{"compound": "WY2O6", "space_group": "I-42m", "method": "HSE06", "calculated band gap [eV]": 5.60}
{"compound": "Sr2NBr", "space_group": "R-3m", "method": "HSE06", "calculated band gap [eV]": 2.88}
{"compound": "Li2B2Se5", "space_group": "C2/c", "method": "HSE06", "calculated band gap [eV]": 2.51}
{"compound": "NaK4Cl5", "space_group": "R-3m", "method": "r2SCAN+rVV10", "calculated band gap [eV]": 5.76}
{"compound": "BeNaAsO4", "space_group": "I-4", "method": "HSE06", "calculated band gap [eV]": 6.48}
{"compound": "CaAlO4B", "space_group": "Ccc2", "method": "HSE06", "calculated band gap [eV]": 6.59}
{"compound": "ZnSr2TeO6", "space_group": "P21/c", "observed": "ZnSr2TeO6 (C2/m): band gap = 4.14 eV (powder, 298 K, diffuse reflectance)", "method": "HSE06", "calculated band gap [eV]": 3.54}
{"compound": "NiCu2SiO5", "space_group": "C2/m", "method": "HSE06", "calculated band gap [eV]": 3.53}
{"compound": "AlLuO3 perovskite", "method": "HSE06", "calculated band gap [eV]": 7.74}
{"compound": "Sc2O2S", "space_group": "P63/mmc", "method": "DD-r2SCANH", "calculated band gap [eV]": 3.60}
{"compound": "CdAg2SiTe3Se", "space_group": "P1", "method": "HSE06", "calculated band gap [eV]": 1.49}
{"compound": "In3Ca", "space_group": "Pm-3m", "system": "treated as non-magnetic", "method": "r2SCAN", "calculated band gap [eV]": 0.00}